CsCl-type GaRh; revTPSS; lattice constant a 2.994 Å; vs observed: a = 3.01 Å (CsCl type)
rhombohedral indium trihydroxide [R3̄], structure relaxed at the r²SCAN level; evGW0; computed band gap 5.94 eV; vs observed: In(OH)3 (Im-3): band gap = 5.17 eV
tetragonal dimolybdenum nitride [I4₁/amd]; LAK; isotropic shear modulus 88.4 GPa; isotropic Young's modulus 241 GPa; isotropic Poisson's ratio 0.364; elastic constant C11 545 GPa; elastic constant C12 150 GPa; elastic constant C13 216 GPa; vs observed: Mo2N (fcc, Fm-3m): Young's modulus = 401 GPa (film, nanoindentation)
hexagonal ZnBa₃Sb₂O₉ [P6₃/mmc]; RPBE (remark: of the electrons alone, at long wavelengths); refractive index 2.08; birefringence 0.0484
santarosaite (copper(II) metaborate); r²SCAN+U; net moment 0.10 μB/atom
AlB2-type lutetium diboride [P6/mmm]; revPBE+D3; volume 10.8 Å³/atom; vs observed: volume = 11.26 Å³/atom (diffraction)
tetragonal titanium dodecaberyllide; vdW-DF-cx; volume 8.6 Å³/atom
Tl4Ta2S11 [P-1]; PBEsol; energy of formation -0.57 eV/atom